## cubic BaSrZn (F4̄3m)
HISS results
mean atomic volume: 45 Å³/atom

## HfTeH2 (R3m)
PET-OMAD-S (machine-learned potential) results
polycrystalline shear modulus in the Voigt-Reuss-Hill approximation: 78.57 GPa
Hill-averaged Young's modulus: 183.8 GPa
elastic stiffness constant C11: 210.6 GPa
elastic stiffness constant C12: 23.87 GPa
elastic stiffness constant C13: 34.75 GPa
elastic stiffness constant C33: 228.8 GPa

## BiSbOSe2 (Cmc21)
vdW-DF2 results
remark: doubtful: it relaxed to a cell whose proportions differ from the given one's by over 8%
mean atomic volume: 27 Å³/atom

## NbPt2 (Immm)
HISS results
mean atomic volume: 16 Å³/atom
measured: volume = 15.60 Å³/atom (diffraction)

## triclinic InBrI₂ (P1̄)
HSE06+D3 results
volumetric mass density: 4.143 g cm⁻³
mean nearest-neighbour distance: 2.633 Å
a: 7.603 Å
b lattice parameter: 7.516 Å
cell parameter along the c axis: 7.811 Å
⟨d⟩ from the In site to its 4 NNs: 2.717 Å

## tetragonal Ga₂PN (P4/mmm), +2.4% biaxial strain in the (001) plane
LAK results
D(E) averaged from about 0.2 eV below to about 0.2 eV above EF: 0.457 states/eV per atom
avg. Fermi velocity vF: 4.484 10⁵ m/s
mean in-plane stress (negative in compression): 4.745 GPa

## ZrSnO4 (Cmmm)
r2SCAN+D3(BJ)-ATM results
mean atomic volume: 12 Å³/atom

## orthorhombic InAl₂As₃ (Imm2), -3.6% biaxial strain in the (001) plane, other dimensions held
GFN1-xTB (tight binding) results
strain energy Es: 26.84 meV per atom
mean in-plane stress (negative in compression): -5.553 GPa

## triclinic Ba₂SbAs₃Bi₂ (P1)
vdW-DF-cx results
remark: doubtful: it includes the strain energy of another functional's geometry
mixing energy relative to BaAs₂Bi and BaSb₂Bi in the C2/m structure: 5.946 meV per atom

## monoclinic LaYRh₂ (Pm)
BLYP results
mean atomic volume: 24 Å³/atom

## Ti2GaN (R-3m), at 10 GPa
r²SCAN results
mean atomic volume: 12 Å³/atom

## tetragonal PdRh₂Ga₃ (P4/mmm)
PET-OMat-S (machine-learned potential) results
remark: without LO-TO splitting
highest phonon wavenumber at q = 0 (without LO–TO splitting): 215 cm-1